Computed values

Rb3Au3Bi2 in R-3m by r2SCAN+rVV10 -> in-plane electron effective mass m*_ab 0.20 m_e, electron effective mass along the c axis 1.4 m_e
LiPaSeS2 in P21/m by r2SCAN shifted to the HSE06 gap -> refractive index at 589 nm in a direction 21° from the a axis 3.07, RI at 589 nm (along b) 3.59, index of refraction at 589 nm for light polarized 15° from the c-axis 3.97
Li2NbO3 in Immm by DFT (r2SCAN) -> interband imaginary permittivity ε″ at 0.5 eV 0.12, interband imaginary permittivity ε″ at 0.75 eV 0.07, interband imaginary permittivity ε″ at 1 eV 0.08, interband imaginary permittivity ε″ at 1.25 eV 0.08, interband imaginary permittivity ε″ at 1.5 eV 0.07, interband imaginary permittivity ε″ at 2 eV 0.06
K2Na2NbW3O12 in Pmm2 by r2SCAN+U -> electric field gradient (EFG) V_zz at potassium nuclei 0.15 ×10²¹ V/m², electric field gradient asymmetry η at the potassium nucleus 0.09, K quadrupolar coupling constant C_Q (absolute value) 0.222 MHz, highest K NQR frequency 0.111 MHz, electric field gradient (EFG) V_zz at sodium nuclei 0.07 ×10²¹ V/m², electric field gradient asymmetry η at the sodium nucleus 0.77
Nb2VW8 in C2/m by DFT (r2SCAN) -> partial DOS of Nb 4d states at E_F per eV and Nb atom 0.35, partial DOS of V 3d states at E_F per eV and V atom 0.49, partial DOS of W 5d states at E_F per eV and W atom 0.27
KEuCr2O8 in C2/m by DFT (r2SCAN) -> conduction-band density-of-states effective mass 10 m_e, CB effective density of states at 300 K 8e+20 cm^-3, E(next same-spin CB) − E(lowest CB) 1.97 eV, separation between the spin-up and spin-down conduction band minima 2.06 eV, m_h 10 m_e, hole density-of-states effective mass 6.9 m_e
ThV4O12 in I41/acd by DFT (r2SCAN) -> hole effective mass in the ab plane 13 m_e
CaBi2SnO6 in R3 by DFT (r2SCAN) -> hole effective mass in the ab plane 12 m_e, m*_h,∥c 11 m_e
C4H21NO6 in P21/m by r2SCAN+rVV10 -> average volume per atom 7.5 A^3/atom; vs expt.: volume = 8.33 Å³/atom (150 K, diffraction)
ScHf2Ni4Si4 in Immm by DFT (r2SCAN) (remark: metallic, and in good metals electrons carry most of the heat) -> Pugh ratio (K/G) 1.53, longitudinal sound velocity 6.34 km s⁻¹, transverse sound velocity 3.74 km s⁻¹, average speed of sound 4.15 km s⁻¹, Debye temperature θ_D 512 K, glass limit of κ_lat 1.3 W/m·K
VCuGa in I4mm by DFT (r2SCAN) -> stiffness coefficient c11 240 GPa, stiffness coefficient c12 52.7 GPa, stiffness coefficient c13 107 GPa, stiffness coefficient c33 192 GPa, stiffness coefficient c44 103 GPa, stiffness coefficient c66 35.7 GPa
PdRhTeO6 in P-31c by hybrid DFT (HSE06) -> calculated electronic band gap 0.64 eV
C14H42CdN4O16 in C2 by r2SCAN+rVV10 -> average volume per atom 7.9 A^3/atom
La2Zn4SnGe3 in P-4m2 by DFT (r2SCAN) -> mean net atomic charge of La from Bader analysis 1.52 e, mean net atomic charge of Zn from Bader analysis -0.02 e, mean net atomic charge of Sn from Bader analysis -0.45 e, mean net atomic charge of Ge from Bader analysis -0.84 e
WGeAs in C2/m by DFT (r2SCAN) -> reflectance at 450 nm 47 %, reflectance at 550 nm 47 %, reflectance at 633 nm 44 %, reflectance at 650 nm 44 %
InSn2Bi in I4/mmm by r2SCAN+rVV10 -> electric field gradient (EFG) V_zz at bismuth nuclei -11.5 ×10²¹ V/m², electric field gradient asymmetry η at the bismuth nucleus 0.00, Bi quadrupolar coupling constant C_Q (absolute value) 117 MHz, highest Bi NQR frequency 19.5 MHz